Computed values

At the GGA-PBEsol level, rhombohedral RuNaF₆ (space group R3̄) shows a computed widest DOS gap near the Fermi level EF of 1.236 eV and a computed energy gap between occupied and unoccupied states of 1.236 eV. At the HISS level, a two-dimensional (2D) nanosheet of Te₂As₂Se shows a computed widest DOS gap near the Fermi level EF of 1.426 eV and a computed energy gap between occupied and unoccupied states of 1.426 eV. At the RS-DDH level, In2Ga4P5As (space group R3) shows a computed widest DOS gap near the Fermi level EF of 1.507 eV and a computed energy gap between occupied and unoccupied states of 1.507 eV. According to r2SCAN+D3(BJ), Sn substituting for Al (Sn(Al)) in monoclinic AlLaBaS₄ (space group P2₁/m) (1 in 4) has a computed widest DOS gap near the Fermi level EF of 1.427 eV and a computed energy gap between occupied and unoccupied states of 0.364 eV. At the HSE level, Y substituting for Mo (Y(Mo)) in ε-molybdenum(VI) oxide (1 in 8) shows a computed widest DOS gap near the Fermi level EF of 2.637 eV, a computed energy gap between occupied and unoccupied states of 2.637 eV, a cell spin magnetic moment of 3 μB and a maximum local spin moment of 1.629 μB. When undoped MoO3 (α, orthorhombic) is measured, the band gap is 3.0 eV (bulk, approximate value). At the HSE level, rhombohedral InCsBr₃ (space group R3̄) shows a computed widest DOS gap near the Fermi level EF of 1.463 eV and a computed energy gap between occupied and unoccupied states of 1.463 eV. According to DSH, orthorhombic InRb₃I₄ (space group Cmmm) has a computed widest DOS gap near the Fermi level EF of 4.917 eV and a computed energy gap between occupied and unoccupied states of 4.917 eV. At the HSE level, P substituting for C (P(C)) in triclinic KCN₆O₂ (space group P1̄) (1 in 4) shows a computed widest DOS gap near the Fermi level EF of 1.630 eV, a computed energy gap between occupied and unoccupied states of 1.630 eV, a cell spin magnetic moment of 1 μB and a maximum local spin moment of 0.159 μB. According to DD-r2SCANH, cubic lutetium trifluoride (space group Pm3̄m) has a computed widest DOS gap near the Fermi level EF of 13.15 eV and a computed energy gap between occupied and unoccupied states of 13.15 eV. At the r2SCAN+D3(BJ) level, a neutral S vacancy (V(S)) (site 1 of 5) in monoclinic Zn₄Mg₂S₅Se (space group Cm) (36-atom cell) shows a computed widest DOS gap near the Fermi level EF of 2.708 eV and a computed energy gap between occupied and unoccupied states of 2.708 eV. According to rVV10, CuSiO3 (space group Pmma) (remark: not the ground state) has a computed widest DOS gap near the Fermi level EF of 1.247 eV and a computed energy gap between occupied and unoccupied states of 0.483 eV. Measurements on CuSiO3 (dehydrated dioptase, R-3) find a band gap of 3.52 eV (powder, 300 K, UV-VIS reflectance). At the GGA-PBEsol level, Se substituting for Te (Se(Te)) (next to 3 Ca and 3 Sr) in trigonal Ca₂SrTe₃ (space group P3̄m1) (1 in 12) shows a computed widest DOS gap near the Fermi level EF of 1.423 eV and a computed energy gap between occupied and unoccupied states of 1.423 eV. At the HSE level, Hg substituting for B (Hg(B)) (site 3 of 3) in orthorhombic BeB₂C₂ (space group Pmmn) (1 in 16) shows a computed widest DOS gap near the Fermi level EF of 0.488 eV, a computed energy gap between occupied and unoccupied states of 0.000 eV, a cell spin magnetic moment of 1 μB and a maximum local spin moment of 0.173 μB. At the r²SCAN level, Sn substituting for P (Sn(P)) (site 2 of 5) in orthorhombic AlGa₅P₅Sb (space group Pmm2) (1 in 20) shows a computed widest DOS gap near the Fermi level EF of 0.911 eV and a computed energy gap between occupied and unoccupied states of 0.000 eV. According to DD-r2SCANH, Lu substituting for Nb (Lu(Nb)) in monoclinic indium niobate (space group P2/c) (25% Lu) has a computed widest DOS gap near the Fermi level EF of 2.693 eV, a computed energy gap between occupied and unoccupied states of 2.465 eV, a cell spin magnetic moment of 2 μB and a maximum local spin moment of 0.824 μB. According to RS-DDH, BiTaO4 (space group P-1) has a computed widest DOS gap near the Fermi level EF of 4.392 eV and a computed energy gap between occupied and unoccupied states of 4.392 eV. When it is measured, the band gap is 2.77 eV (powder, UV-visible diffuse reflectance). At the RS-DDH level, vacancy-ordered double perovskite Rb2ZrCl6 (space group Fm-3m) shows a computed widest DOS gap near the Fermi level EF of 6.457 eV and a computed energy gap between occupied and unoccupied states of 6.457 eV. According to HSE, a neutral Al vacancy (V(Al)) (site 2 of 3) in triclinic Al₃In₃N₄P₂ (space group P1) (24-atom cell) has a computed widest DOS gap near the Fermi level EF of 0.653 eV, a computed energy gap between occupied and unoccupied states of 0.653 eV, a cell spin magnetic moment of 1 μB and a maximum local spin moment of 0.190 μB. According to HSE, a two-dimensional (2D) nanosheet of GaIn₅TeSe₅ has a computed widest DOS gap near the Fermi level EF of 2.175 eV and a computed energy gap between occupied and unoccupied states of 2.175 eV. According to GGA-PBEsol, Ag substituting for Bi (Ag(Bi)) in tetragonal bismuth oxyselenide (space group I4/mmm) (1 in 10) has a computed widest DOS gap near the Fermi level EF of 0.603 eV and a computed energy gap between occupied and unoccupied states of 0.026 eV. At the B3LYP level, rhombohedral Al₃GaIn₃N₇ (space group R3m) shows a computed widest DOS gap near the Fermi level EF of 2.032 eV and a computed energy gap between occupied and unoccupied states of 2.032 eV. According to r²SCAN, Cu substituting for Hf in cubic Hf3N4 (space group I-43d) (1 in 12) has a computed widest DOS gap near the Fermi level EF of 1.043 eV and a computed energy gap between occupied and unoccupied states of 0.000 eV. Experimentally, undoped Hf3N4 (cubic (c-Hf3N4), I-43d) has a band gap of 1.8 eV. According to vdW-DF2, Ga substituting for Cd in CdF2 (space group P42/mnm) (1 in 8) has a computed widest DOS gap near the Fermi level EF of 2.650 eV and a computed energy gap between occupied and unoccupied states of 0.000 eV. When undoped CdF2 (Fm-3m) is measured, the band gap is 7.8 eV (an indirect gap, at an unstated temperature). At the HSE level, a neutral K vacancy (site 2 of 2) in K2InBiCl6 (space group R3) (30-atom cell) (remark: doubtful) shows a computed widest DOS gap near the Fermi level EF of 1.161 eV, a cell spin magnetic moment of 0.500 μB and a maximum local spin moment of 0.208 μB. According to HSE, S substituting for O (next to 1 Mo) in La6MoO12 (space group R-3) (2.78% S) has a computed widest DOS gap near the Fermi level EF of 3.345 eV and a computed energy gap between occupied and unoccupied states of 3.345 eV. At the RS-DDH level, Si substituting for P (Si(P)) in monoclinic CaK₃HP₂O₈ (space group C2/m) (1 in 8) shows a computed widest DOS gap near the Fermi level EF of 6.014 eV, a cell spin magnetic moment of 1 μB and a maximum local spin moment of 0.367 μB. At the PBE0-1/3 level, a neutral Au vacancy (V(Au)) in tetragonal AuKSe₂ (space group P4/mbm) (32-atom cell) shows a computed widest DOS gap near the Fermi level EF of 1.412 eV and a computed energy gap between occupied and unoccupied states of 0.000 eV. According to r²SCAN, Pt substituting for Ni in CdNiC2O6 (space group R-3) (1 in 7) has a computed widest DOS gap near the Fermi level EF of 1.806 eV and a computed energy gap between occupied and unoccupied states of 1.806 eV. According to r2SCAN+D3(BJ), monoclinic Ga₅InP₅As (space group Cm) has a computed widest DOS gap near the Fermi level EF of 0.825 eV and a computed energy gap between occupied and unoccupied states of 0.825 eV. At the r²SCAN level, S substituting for Te (S(Te)) (next to 3 As) in trigonal Sn₂As₂Te₅ (space group P3̄m1) (1 in 20) shows a computed widest DOS gap near the Fermi level EF of 0.298 eV and a computed energy gap between occupied and unoccupied states of 0.298 eV. At the r2SCAN+D3(BJ) level, a neutral P vacancy (V(P)) (site 2 of 5) in orthorhombic Al₈P₇As (space group Amm2) (32-atom cell) (remark: doubtful) shows a computed widest DOS gap near the Fermi level EF of 0.996 eV. At the TASK level, Ge substituting for Al (Ge(Al)) in tetragonal AlYN₂ (space group P4̄m2) (1 in 8) shows a computed widest DOS gap near the Fermi level EF of 1.783 eV and a computed energy gap between occupied and unoccupied states of 0.000 eV.